First-principles data

Formula; Symmetry; Case; Theory; Remark; Result; experiment
ordered W0.5Mo0.5O3; P4mm, no. 99; under biaxial strain of +1% in the (001) plane; PBE; -; mean atomic volume 15 Å³/atom; -
BaSnHf2O6; P4/mmm, no. 123; -; PBE+U; -; mean atomic volume 14 Å³/atom; -
Si3CGe2; Imm2, no. 44; under biaxial strain of +3% in the (001) plane; PBEsol; -; "a 3.707 angstrom; b 11.27 angstrom; lattice parameter c 5.032 angstrom; density ρ 3.816 g/cc; mean distance to the closest neighbouring atom 2.097 angstrom; shortest C nearest-neighbour distance 1.916 angstrom"; -
cubic SrZrO3; Pm-3m, no. 221; -; r2SCAN; -; mean atomic volume 14 Å³/atom; SrZrO3 (Pnma): volume = 13.79 Å³/atom (diffraction)
Pb3SSe2; Immm, no. 71; -; LAK; -; mean atomic volume 31 Å³/atom; -
TiO2; P42/nmc, no. 137; at the lattice parameters of HfO2; HSE06; -; computed E_g^dir 3.604 eV; unstrained TiO2 (anatase, I41/amd): smallest direct gap = 3.5 eV
Sn; Pm-3m, no. 221; -; PBEsol; -; "density ρ 7.121 g/cc; mean distance to the closest neighbouring atom 3.025 angstrom; a 3.025 angstrom; mean Sn-site bond distance (CN = 6) 3.025 angstrom"; Sn (white, tetragonal, I41/amd): density = 7.287 g/cm³
Ti4Ni3P8; P-4m2, no. 115; under biaxial strain of -0.8% in the (001) plane; PBE; -; mean atomic volume 14 Å³/atom; -
TiWS3Se; P3m1, no. 156; -; optB88-vdW; -; average DOS within approximately ±0.4 eV of the Fermi level 0.275 states/eV per atom; -
Ge6SeTe5; Cm, no. 8; under biaxial strain of +1% in the (001) plane; r2SCAN; -; "longest Ge bond length in the first coordination shell 3.371 angstrom; out-of-plane strain ε_⊥ for the (001) orientation -0.831 %"; -
Si3CO8; C2, no. 5; -; PBEsol; -; mean C-site bond distance (CN = 4) 1.391 angstrom; -
LiNbO3; Pnma, no. 62; -; SevenNet-l3i5 (machine-learned potential); -; ΔH_f -2.4 eV/atom; LiNbO3 (hexagonal, R3c): formation enthalpy = -1365.2 kJ/mol (298 K)
Ba2SrTi3O9; Cmmm; -2.25% uniaxial strain along [001]; rigid-ion Morse (force field); -; mean atomic volume 12 Å³/atom; -
Li4RuIrO6; C2, no. 5; -; SevenNet-l3i5 (machine-learned potential); -; ΔH_f -1.4 eV/atom; -
WMoS2Se2; P3m1, no. 156; under biaxial strain of +1.2% in the (0001) plane; PBE+D3(BJ); -; out-of-plane strain ε_⊥ for the (0001) orientation -0.426 %; -
Cs2Ag4Cl4IBr; Pm, no. 6; -0.8% [001] uniaxial strain; PBEsol; -; "a 7.764 angstrom; b 5.757 angstrom; lattice parameter c 8.746 angstrom; density ρ 4.679 g/cc; mean distance to the closest neighbouring atom 2.742 angstrom; shortest Ag nearest-neighbour distance 2.553 angstrom"; -
RuCoPtNi; P4mm, no. 99; -; WC; doubtful; net spin moment 0.3 μB/atom; -
Tl2LiInCl6; P-3m1, no. 164; -1% [0001] uniaxial strain; HSE06@PBE; -; computed E_g^dir 4.872 eV; -
TaMo2WAs6; Cm, no. 8; +1.5% [010] uniaxial strain; PBEsol; -; mean atomic volume 17 Å³/atom; -
KLaSn2O6; I-42m, no. 121; -; SevenNet-0 (machine-learned potential); -; lowest optical phonon frequency at Γ (imaginary shown as negative) -110.0 cm⁻¹; -
BaMgAs; I4/mmm; -; SCAN; doubtful: it includes the strain energy of another functional's geometry; ΔH_f -0.4 eV/atom; -
β-K2CO3; -; -; PBEsol; -; relative total energy (P63/mmc phase taken as zero) -8.70 meV per atom; -
BaPbZrHfO6; Pmm2; -; PBE; -; electron effective mass m* 0.59 m0; -
W3MoS2Te6; Pm, no. 6; -; r2SCAN+D3(BJ); -; mean atomic volume 24 Å³/atom; -
Na2YAuCl6; Fm-3m, no. 225; at a pressure of 6 GPa; GW (G0W0@PBEsol); -; computed E_g^dir 3.810 eV; -
Cd5ZnTe6; P3m1, no. 156; under biaxial strain of +2.25% in the (11-20) plane; PBE0@PBE; -; computed band gap 2.0 eV; -
CsCl-type LuCd; Pm-3m; -; MACE-MPA-0 (machine-learned potential); -; mean atomic volume 25 Å³/atom; -
WMoO4; Cm; at 1.5 GPa; PBE+D3(BJ); -; directionally averaged hole effective mass (harmonic mean) 0.453 m0; -
Cd2AsCl; R-3m, no. 166; at a pressure of 6 GPa; PBE; -; "a 4.018 angstrom; lattice parameter c 18.93 angstrom; density ρ 6.308 g/cc; mean distance to the closest neighbouring atom 2.752 angstrom; shortest Cl nearest-neighbour distance 2.927 angstrom; longest Cl bond length in the first coordination shell 2.927 angstrom"; -
CoCuSn2; P-6m2, no. 187; -; TPSS; doubtful: it includes the strain energy of another functional's geometry; ΔH_f 0.0 eV/atom; -
PbSrHf2O6; P4/mmm, no. 123; at the lattice parameters of BaSrHf2O6; PBEsol; -; "mean distance to the closest neighbouring atom 2.229 angstrom; mean Pb-site bond distance (CN = 12) 2.927 angstrom"; -
LaNaTi2O6; P4/mmm, no. 123; -; MACE-MPA-0 (machine-learned potential); -; mean atomic volume 12 Å³/atom; -